When Ag substituting for Au in BaScAuS3 (Cmcm) (1 in 6) is calculated with HSEsol+SOC, the computed maximum bandgap in the neighbourhood of the Fermi energy is 1.969 eV and the computed occupied-unoccupied gap is 1.969 eV.

When Mg1 O3 Zn2 (I4/mmm, no. 139) is calculated with HSE06, the computed maximum bandgap in the neighbourhood of the Fermi energy is 3.442 eV and the computed occupied-unoccupied gap is 3.442 eV. In the lab, Mg1 O3 Zn2 (alloy, P63mc) shows a band gap of 3.99 eV (film, optical transmission).

When the neutral point defect v_Ru in Ge3 Ru4 V1 (I4/mmm, no. 139) (32 atoms per supercell) is calculated with r2SCAN+rVV10, the density of states within about 0.4 eV of the Fermi energy is 0.365 states/eV per atom, the spin polarization ratio near the Fermi energy is 24.68 %, the total magnetic moment per cell is 1.373 Bohr magnetons and the largest single-site spin moment (m_max) is 0.757 Bohr magnetons.

When As3 Hf8 Ni4 P1 (Cm, no. 8) is calculated with MACE-MPA-0 (machine-learned potential), the bulk modulus K is 146 GPa.

We ran r²SCAN on K2HfF6 (P-62m) and found that its bulk modulus K is 63 GPa.

We ran BEEF-vdW on Si1 Sn1 (P21, no. 4) (remark: doubtful: it includes the strain energy of another functional's geometry) and found that its ΔE_mix vs. P43212 Si and P43212 Sn is 138.2 meV per atom.

When the neutral point defect V_Sc in Al1 Mn1 S4 Sc1 (Imma, no. 74) (28 atoms per supercell) is calculated with r2SCAN+rVV10 (remark: doubtful), the total magnetic moment per cell is 0.014 Bohr magnetons and the largest single-site spin moment (m_max) is 4.051 Bohr magnetons.

We ran r²SCAN on In4Ga2N5As (P1) and found that its unit cell dimension a is 3.488 Å, its b-axis lattice constant is 5.869 Å and its length of lattice vector c is 9.433 Å.